Calculated properties

GaSe3 [P-1]
functional: HSE06
computed energy gap: 2.52 eV

BaMg₂Sb₂ [P3̄m1, #164]
functional: DD-r²SCANH with spin-orbit coupling
computed energy gap: 1.43 eV

chalcopyrite CdSiAs₂
functional: TASK
computed energy gap: 1.73 eV
expt.: band gap = 1.6 eV (chalcopyrite, 298 K)

Lu₃Al₅O₁₂ [Ia3̄d, #230]
functional: PBE0
computed energy gap: 7.39 eV
expt.: optical gap = 7.5 eV (garnet, Ce3+-activated phosphor host)

TaV₂O₄F₂ [P4₂/mnm, #136]
functional: HSE06
computed energy gap: 0.38 eV

Sr₅As₂O₂ [Ima2, #46]
functional: r²SCANh
computed energy gap: 2.03 eV

Ga₁₆W₂O₂₄Se₃S [Pm, #6]
functional: HSE06+D3
computed energy gap: 2.17 eV

SiS2F12 [Pnnm]
functional: HSE06+D3
computed energy gap: 7.57 eV

RbInTe₂ [I4/mcm, #140]
functional: HSE06
computed energy gap: 1.84 eV

Ga8Sn2O15 [C2/c]
functional: r2SCAN
computed energy gap: 0.00 eV

Ag₂Ga₂TeS₃ [C2, #5]
functional: r2SCAN
computed energy gap: 1.31 eV

NaBaBi [P-62m]
functional: HSE06
computed energy gap: 0.90 eV

Pd₂I₃Br [C222₁, #20]
functional: an optimally tuned hybrid with spin-orbit coupling
computed energy gap: 2.11 eV

SrBi₂O₆ [P3̄1m, #162]
functional: HSE06
computed energy gap: 2.80 eV
expt.: optical gap = 1.93 eV (diffuse reflectance)

BSO₄F [P3, #143]
functional: r2SCAN
computed energy gap: 7.77 eV

RhIr₃S₆ [R3, #146]
functional: HSE06
computed energy gap: 1.83 eV

Na₂HfO₃ [C2/m, #12]
functional: HSE06
computed energy gap: 6.36 eV

Cu3In3Se2S4 [P-4m2]
functional: HSE06
computed energy gap: 0.95 eV

InSbTe3 [Pnma]
functional: HSE06+D3
computed energy gap: 0.83 eV

LaMgTaO₅ [P4/nmm, #129]
functional: HSE06
computed energy gap: 4.52 eV

Sc₂InSe₄ [Cmcm, #63]
functional: r2SCAN
computed energy gap: 0.00 eV

Cs₄TeI₂ [I4/mmm, #139]
functional: DD-r²SCANH with spin-orbit coupling
computed energy gap: 3.56 eV

Ge5S6 [C2/m]
functional: r²SCAN+D4
computed energy gap: 0.82 eV

CdZnSe₂ [I4̄2d, #122]
functional: r²SCAN+rVV10
computed energy gap: 1.36 eV
expt.: CdZnSe2 (alloy, F-43m): band gap = 2.1 eV (experimental value quoted from Adachi's 2009 compilation)

WO₃ [P3̄c1, #165]
functional: HSE06
computed energy gap: 3.29 eV
expt.: WO3 (monoclinic, P21/c): band gap = 2.8 eV

Ca₃Bi₂Te₆ [P2/m, #10]
functional: HSE06
computed energy gap: 1.59 eV

AuScTe2 [R-3m], no spin
functional: r²SCAN+rVV10
computed energy gap: 0.28 eV

LiCa₂BiTi₄O₁₂ [P4₂mc, #105]
functional: r²SCANh
computed energy gap: 2.80 eV

chalcopyrite MgSnAs2 [I-42d]
functional: HSE06
computed energy gap: 1.25 eV

α-Si₃N₄ [P31c, #159]
functional: HSE06
computed energy gap: 6.14 eV
expt.: optical gap = 5.6 eV (powder, diffuse reflectance edge)

CsYO₂ [R3̄m, #166]
functional: HSE06
computed energy gap: 4.00 eV

CsIn3S5 [P21/c]
functional: HSE06
computed energy gap: 3.04 eV